Simulation summary

We ran r2SCAN on In4LiY5 in P4/mmm, No. 123 (+2.4% axial strain along [100] at fixed cross-section) and found that its calculated electronic band gap is 0.00 eV. When GaInB2N4 in I-42m, No. 121 is calculated with HSE06, the calculated electronic band gap is 3.41 eV. When BiNiO3 in R3m is calculated with CHGNet 0.3.0 (machine-learned potential), the average volume per atom is 12.3 Å³ per atom. We ran r2SCAN on Mn2WNb in Fm-3m, No. 225 and found that its N(E) within ~0.2 eV of EF is 0.634 states/eV per atom and its Fermi-surface average of vF is 3.856 10⁵ m/s. When IrCo5Ni in Cmmm (+2% biaxial strain in the (100) plane) is calculated with PBEsol, the N(E) within ~0.4 eV of EF is 1.268 states/eV per atom, the spin polarisation of the electronic states near the Fermi level is -37.35 %, the maximum local spin moment is 1.716 μB, the energy difference ΔE with respect to the unstrained lattice is 7.823 meV/atom and the average in-plane stress (tensile positive) is 5.436 GPa. When MoNi7 in Fm-3m is calculated with LDA (remark: doubtful), the average volume per atom is 10.6 Å³ per atom. We ran PET-MAD-S 1.6 (machine-learned potential) on Sn2Pb5S7 in Immm, No. 71 and found that its lowest zone-center optical phonon frequency (negative if imaginary) is -123.1 cm-1. In experiments on NbC (Fm-3m), the volume is 11.16 Å³/atom (diffraction). We ran r2SCAN on NbC in P-6m2 and found that its average volume per atom is 11.6 Å³ per atom.